formula & symmetry & system & method & remark & result & measured \\
\hline
cubic PdFe & Pm-3m, no. 221 & in the unit cell of CoFe & PW91 & - & DOS within ~0.2 eV of E_F 1.355 states/eV per atom; average Fermi velocity 3.360 10⁵ m/s; near-E_F spin polarization -55.20 %; highest spin moment of any atom 2.498 Bohr magnetons & unstrained PdFe (CuAuI type, P4/mmm): ordered moment 2.85 μB (for Fe) \\
CsCl-type CoTi & - & - & PBE & - & calculated density 6.706 g/cc; average nearest-neighbor distance ⟨d_NN⟩ 2.580 Å; lattice constant a 2.979 Å; Ti-site bond length averaged over the 8 nearest neighbours 2.580 Å & a = 2.994 Å (bcc, 298 K) \\
trigonal InGaPBi & P3m1, no. 156 & - & PBE & - & ΔE_f 0.03 eV per atom & - \\
rhombohedral SbInNi2O6 & R3, no. 146 & - & HSE03 & - & computed bandgap energy 2.32 eV & - \\
hexagonal ScZn2Se3F & P-6m2, no. 187 & - & PBEsol & - & volume 17.1 Å^3/atom & - \\
trigonal ordered LiCl0.5Br0.5 & P3m1, no. 156 & (0001)-plane biaxial strain: -1% & revPBE+D3(BJ) & - & volume 21.3 Å^3/atom & - \\
cubic TiCr3N4 & Pm-3m, no. 221 & - & WC & not the ground state & DOS within ~0.2 eV of E_F 0.736 states/eV per atom; near-E_F spin polarization 50.67 %; highest spin moment of any atom 2.215 Bohr magnetons & - \\
rhombohedral Ni3Cu3Sn2 & R3m, no. 160 & - & PET-OMat-S (machine-learned potential) & - & elastic stiffness constant C11 214.6 GPa; elastic stiffness constant C12 113.8 GPa; elastic stiffness constant C13 87.65 GPa; elastic stiffness constant C33 238.9 GPa; elastic stiffness constant C44 24.54 GPa & - \\
monoclinic In3P2As & Cm, no. 8 & - & r2SCAN & - & computed bandgap energy 0.75 eV & - \\
CuAu-ordered InGaP2 & P-4m2 & - & r2SCAN & without LO-TO splitting & ω_max(Γ) 345 cm-1 & InGaP2 (alloy, F-43m): highest zone-centre phonon 372 cm⁻¹ (infrared transmission) \\
trigonal La5AlO9 & P3m1, no. 156 & - & SevenNet-l3i5 (machine-learned potential) & - & lowest zone-center optical phonon frequency (negative if imaginary) -249.5 cm-1 & - \\
SnSSe & - & ultrathin sheet & SCAN & - & valence band maximum below the vacuum level 6.50 eV & - \\
orthorhombic ordered In0.4Al0.6P & Imm2, no. 44 & - & PBEsol & - & lattice constant a 3.977 Å; cell length b 19.92 Å; lattice constant c 5.620 Å; calculated density 3.471 g/cc; average nearest-neighbor distance ⟨d_NN⟩ 2.395 Å; shortest center-to-vertex distance in the P coordination polyhedron 2.355 Å & - \\
orthorhombic In3Pb & Cmmm, no. 65 & - & r2SCAN & - & DOS within ~0.2 eV of E_F 0.414 states/eV per atom; average Fermi velocity 11.47 10⁵ m/s; VRH shear modulus G 5.00 GPa; E_Hill 14.42 GPa; polycrystalline Poisson's ratio ν (Hill average) 0.443; polycrystalline longitudinal sound velocity 2.422 km s⁻¹ & - \\
YScGaN3 & I4mm & - & PET-OMAD-S (machine-learned potential) & - & ΔE_f -1.25 eV per atom & - \\
orthorhombic Mg5ZnO6 & Cmmm, no. 65 & (001)-plane biaxial strain: -0.5% & rigid-ion Morse (force field) & - & E(ε) − E(0) 0.495 meV/atom; direction-averaged in-plane stress σ_ip (positive for tension) -1.702 GPa & - \\
Ni3Al4 & C2/m & +1% uniaxial strain along [010] & PBEsol & - & distance from aluminum to the furthest atom in its first coordination sphere 2.501 Å & - \\
NaH & Fm-3m & - & PBEsol & - & total (electronic + ionic) dielectric constant 9.6 & - \\
CsCl-type TiOs & - & - & LDA & - & elastic stiffness constant C44 128.1 GPa; polycrystalline Poisson's ratio ν (Hill average) 0.280; polycrystalline longitudinal sound velocity 5.807 km s⁻¹; v_t (polycrystal) 3.210 km s⁻¹; θ_D from elastic constants 441.7 K & - \\
MnNiF4 & Cmmm & -2% biaxial strain in the (001) plane & PET-OMat-S (machine-learned potential) & - & volume 12.3 Å^3/atom & - \\
CuPt-ordered Ga0.5Al0.5As & - & - & PBE & - & volume 23.6 Å^3/atom & - \\
hexagonal HfMoN2 & P-6m2, no. 187 & - & PBE & - & DOS within ~0.2 eV of E_F 0.273 states/eV per atom; average Fermi velocity 2.194 10⁵ m/s & - \\
Mn2NiVO6 & P21/m & - & PBE+U & - & lattice constant a 5.018 Å; cell length b 7.563 Å; lattice constant c 5.383 Å; conventional-cell β 90.50 degrees & - \\
orthorhombic IrCu2Al3 & Cmmm, no. 65 & (001)-plane biaxial strain: +1.2% & LDA & - & volume 12.8 Å^3/atom & - \\
B3P2As & Cmc21 & - & r2SCAN & doubtful & electron band mass 0.34 m0 & - \\
MnAlO3 & P-1 & - & mBJ & - & computed bandgap energy 2.45 eV & - \\
ZrTiO4 & I-4m2 & +2% biaxial strain in the (001) plane & PET-OMat-S+D3(BJ) (machine-learned potential) & - & volume 13.1 Å^3/atom & - \\
WC-type TaAs & - & (0001)-plane biaxial strain: +1.5% & optB88-vdW & - & lowest zone-center optical phonon frequency (negative if imaginary) 228.5 cm-1 & - \\
MgCr2O4 & I41/amd & - & PBE+U & - & computed gap between occupied and unoccupied bands at the sampled k-points (may overestimate the band gap, reported as 0 below 0.1 eV) 3.16 eV & - \\
cubic Fe3In & Pm-3m, no. 221 & - & PET-OMat-S (machine-learned potential) & - & volume 13.8 Å^3/atom & - \\
1T'-TaTe2 & C2/m, no. 12 & under uniaxial strain of -1% in the [100] direction & PBE+D3(BJ) & - & DOS within ~0.2 eV of E_F 0.357 states/eV per atom; E(ε) − E(0) 0.512 meV/atom; tension-positive uniaxial stress -0.622 GPa & - \\
hexagonal MoTe2 & - & - & LDA & - & bulk modulus K 47 GPa & bulk modulus 39.4 GPa (by x-ray diffraction under pressure, on a powder) \\